Computed values

formula; symmetry; system; method; remark; result; expt.
nickel disilicide (NiSi₂); I4/mmm; -; AM05; -; formation energy -0.12 eV per atom; NiSi2 (Fm-3m): formation enthalpy -94.2 kJ/mol (298 K)
tetragonal lanthanum oxychloride; P4/nmm; -; GW (G₀W₀@PBEsol); -; calculated smallest direct gap 6.990 eV; -
L12 Pt₃Sn; Pm3̄m; -; optB88-vdW; -; bulk modulus 199 GPa; -
NaFe3Si2; Imma; -; PBE; -; magnetic moment 0.82 μB per atom; -
GeBi2Sb2Te7; P3m1; +1.5% biaxial strain in the (0001) plane; HSE06@PBE; doubtful: the step to a band edge, which was taken from another method's bands, may not hold here; calculated smallest direct gap 0.368 eV; -
vanadium disilicide (VSi₂); I4/mmm; -; optB86b-vdW; -; "density of states within about 0.2 eV of the Fermi level 0.406 states/eV per atom; mean Fermi velocity 5.012 10⁵ m/s"; -
ordered SnS₁.₅Se₀.₅; P3m1; -; SevenNet-0+D3(BJ) (machine-learned potential); -; volume 22.7 Å³ per atom; -
Mg₂SnS₃; P3̄m1; -; PBEsol; -; "elastic constant C13 50.16 GPa; elastic constant C33 126.5 GPa; elastic constant C44 47.97 GPa; Poisson's ratio (Hill average) 0.266; longitudinal speed of sound in a polycrystal 5.790 km/s; transverse speed of sound in a polycrystal 3.271 km/s"; -
ordered In₀.₅Ga₀.₅N; P3m1; -; PBE; -; calculated band gap 0.20 eV; In0.5Ga0.5N (alloy, wurtzite, P63mc): band gap 1.75 eV (film, 295 K, optical absorption)
LuTaO4; P21; -; PBE; -; calculated smallest direct gap 3.413 eV; -
Li₂MgSi₂O₆; R3̄; -; GLLB-SC; -; electron effective mass 0.53 electron masses; -
ordered GaP₀.₄As₀.₆; R3m; -; PET-MAD-S 1.6 (machine-learned potential); -; formation energy -0.46 eV per atom; -
RuCuAl; F-43m; +3% biaxial strain in the (111) plane; PBE; -; "energy relative to the unstrained cell 6.334 meV/atom; mean in-plane stress, positive in tension 2.159 GPa"; -
stannous oxide (SnO); Pmn2₁; biaxial ε∥ = -1%, (010) plane; HSE03; -; calculated smallest direct gap 2.513 eV; unstrained SnO (P4/nmm): smallest direct gap 2.27 eV
ordered Sn₀.₅Si₀.₅O₂; F4̄3m; -; PBEsol; -; electron effective mass 0.49 electron masses; -
ordered Hf₀.₅Zr₀.₅WO₄; C222; -; SCAN; doubtful; density of states within about 0.4 eV of the Fermi level 0.387 states/eV per atom; -
BAs; P63/mmc; -; rev-vdW-DF2; -; formation energy 0.42 eV per atom; -
Ba₂ZrFeO₆; Fm3̄m; at 6 GPa; PBE; doubtful; magnetic moment 0.20 μB per atom; -
Zr₃GeO₈; P4̄m2; -; SevenNet-0+D3(BJ) (machine-learned potential); -; formation energy -2.86 eV per atom; -
Ba2La2V4O11; Cmmm; -; PBE+U; -; magnetic moment 0.00 μB per atom; -
ordered NiSe₀.₂₅Te₀.₇₅; P6̄m2; -; PBE; -; "density 8.104 g/cm³; mean distance to the nearest neighbour 2.607 Å; lattice constant a 3.960 Å; lattice constant c 10.51 Å; mean distance from the Ni site to its first shell of neighbours 2.628 Å"; -
Na3Fe3NiO8; R-3m; +0.8% biaxial strain in the (0001) plane; PBE; doubtful; "density of states within about 0.4 eV of the Fermi level 0.536 states/eV per atom; spin polarisation near the Fermi level -97.24 %; largest spin moment on one atom 1.214 μB"; -
YAl₂N₃; P3m1; -; PBEsol0; -; calculated band gap 3.96 eV; -
Fe₂Ni₃; P3̄m1; biaxial ε∥ = -4.5%, (0001) plane; EAM (force field); -; "energy relative to the unstrained cell 63.25 meV/atom; mean in-plane stress, positive in tension -22.93 GPa"; -